Calculated properties

When Cs2NaZnF6 (Fm-3m) is calculated with rMS-RPBEl (remark: doubtful: the average over energy may be far from the value at the Fermi level itself, and can even change the other way), the DOS within ~0.2 eV of E$_{F}$ is 0.998 states/eV per atom.

When HfZrTiTeSe$_{5}$ (P1) (using the HfZrTiTeS$_{5}$ cell parameters) is calculated with BEEF-vdW, the DOS within ~0.2 eV of E$_{F}$ is 0.245 states/eV per atom.

We ran WC on ScCu3 (Fm-3m) (on the lattice of ScZn3) and found that its DOS within ~0.2 eV of E$_{F}$ is 0.674 states/eV per atom and its mean Fermi speed is 5.105 10⁵ m/s.

We ran r²SCAN on AuAg (P-3m1) and found that its DOS within ~0.2 eV of E$_{F}$ is 0.278 states/eV per atom, its mean Fermi speed is 13.22 10⁵ m/s, its unscreened plasma energy averaged over polarisation directions is 8.704 eV, its in-plane Drude plasma frequency is 9.212 eV, its Drude plasma energy ħω_p along the c axis is 7.587 eV and its orientation-averaged ρλ product is 9.050 10⁻¹⁶ Ω m². When Au0.5Ag0.5 (alloy, Fm-3m) is measured, the plasma energy is 9.02 eV (film, Drude term of a Drude plus two-critical-point model).

When Zr$_{2}$NbN$_{3}$ (P-3m1) is calculated with HSE06, the DOS within ~0.2 eV of E$_{F}$ is 0.297 states/eV per atom.

When Rb2NaCaF6 (Fm-3m) (at 6 GPa) is calculated with LDA (remark: doubtful: a missing or small moment may come from starting with too little spin, or none), the DOS within ~0.2 eV of E$_{F}$ is 1.805 states/eV per atom.

We ran PBEsol on TaW$_{3}$Mo$_{4}$ (Pmmm) (-0.75% (100) biaxial strain) and found that its DOS within ~0.2 eV of E$_{F}$ is 0.520 states/eV per atom and its direction-averaged in-plane stress σ$_{ip}$ (positive for tension) is -4.478 GPa.

When hexagonal MgB$_{2}$ (+3% uniaxial deformation along [11-20]) is calculated with HSE06, the DOS within ~0.2 eV of E$_{F}$ is 0.189 states/eV per atom, the mean Fermi speed is 9.455 10⁵ m/s, the E$_{strain}$ is 11.10 meV per atom and the uniaxial stress (tension positive) is 12.44 GPa.

We ran r²SCAN on BaCuAlSi$_{2}$ (I-4m2) (under uniaxial strain of +1.6% in the [001] direction, other dimensions fixed) and found that its DOS within ~0.2 eV of E$_{F}$ is 0.216 states/eV per atom, its E$_{strain}$ is 2.023 meV per atom and its uniaxial stress (tension positive) is 1.906 GPa.

When Ru$_{5}$Ni (P-6m2) is calculated with r2SCAN+rVV10, the DOS within ~0.2 eV of E$_{F}$ is 0.910 states/eV per atom.

We ran r2SCAN+rVV10 on WNb2C3 (Amm2) (on the lattice of WMo2C3) and found that its DOS within ~0.2 eV of E$_{F}$ is 0.531 states/eV per atom.

We ran LDA on CsCl-type VRu (+4.5% uniaxial deformation along [111]) and found that its DOS within ~0.2 eV of E$_{F}$ is 1.606 states/eV per atom, its mean Fermi speed is 3.025 10⁵ m/s, its E$_{strain}$ is 20.86 meV per atom and its uniaxial stress (tension positive) is 11.65 GPa.

We ran r²SCAN on HfAuCu4 (F-43m) (+2% biaxial strain in the (001) plane) and found that its DOS within ~0.2 eV of E$_{F}$ is 0.498 states/eV per atom, its E$_{strain}$ is 9.009 meV per atom and its direction-averaged in-plane stress σ$_{ip}$ (positive for tension) is 5.072 GPa.

We ran optB88-vdW on Ta2MoZn (P4/mmm) and found that its DOS within ~0.2 eV of E$_{F}$ is 0.426 states/eV per atom.

When BaCdTe$_{2}$ (I-4m2) (using the BaCuTe$_{2}$ cell parameters) is calculated with SCAN+rVV10, the DOS within ~0.2 eV of E$_{F}$ is 0.155 states/eV per atom and the mean Fermi speed is 4.818 10⁵ m/s.

When Ta$_{5}$Fe (P4/mmm) is calculated with r2SCAN+SOC, the DOS within ~0.2 eV of E$_{F}$ is 0.872 states/eV per atom, the largest on-site spin moment is 1.734 μB and the maximum absolute local orbital moment is 0.063 μB.

We ran r2SCAN+rVV10 on ScMnAsO (P4/nmm) ((001) biaxial strain, ε$_{∥}$ = +1%, ε$_{⊥}$ = 0) and found that its DOS within ~0.2 eV of E$_{F}$ is 0.476 states/eV per atom, its degree of spin polarisation around E$_{F}$ is 20.30 %, its largest on-site spin moment is 3.494 μB, its E$_{strain}$ is 1.690 meV per atom and its direction-averaged in-plane stress σ$_{ip}$ (positive for tension) is 1.785 GPa.

When CoPt$_{2}$Sn (P4/mmm) (using the RhPt$_{2}$Sn cell parameters) is calculated with MVS, the DOS within ~0.2 eV of E$_{F}$ is 1.012 states/eV per atom, the mean Fermi speed is 2.295 10⁵ m/s, the degree of spin polarisation around E$_{F}$ is -69.78 % and the largest on-site spin moment is 1.918 μB.

We ran r2SCAN+rVV10 on MgCuIn (I4mm) and found that its DOS within ~0.2 eV of E$_{F}$ is 0.260 states/eV per atom.

When SrAuZn$_{2}$Ga (I4mm) is calculated with LDA, the DOS within ~0.2 eV of E$_{F}$ is 0.499 states/eV per atom.

We ran r²SCAN on A15 V$_{3}$Pt (under uniaxial strain of +1.5% in the [110] direction, other dimensions fixed) and found that its DOS within ~0.2 eV of E$_{F}$ is 1.384 states/eV per atom, its E$_{strain}$ is 3.537 meV per atom and its uniaxial stress (tension positive) is 5.362 GPa.

When MnGa$_{2}$Al$_{6}$ (P-62m) is calculated with PBEsol, the DOS within ~0.2 eV of E$_{F}$ is 0.348 states/eV per atom.

When NbTiC (P4/nmm) is calculated with HSE06, the DOS within ~0.2 eV of E$_{F}$ is 0.436 states/eV per atom.

When D019 Fe$_{3}$Ga (+1.6% (10-10) biaxial strain) is calculated with MS-B86bl, the DOS within ~0.2 eV of E$_{F}$ is 0.559 states/eV per atom, the degree of spin polarisation around E$_{F}$ is -40.26 %, the largest on-site spin moment is 2.462 μB, the E$_{strain}$ is 1.461 meV per atom and the direction-averaged in-plane stress σ$_{ip}$ (positive for tension) is 0.902 GPa. In experiments on unstrained Fe3Ga (Fm-3m), the ordered moment is 2.5 μB (for Fe).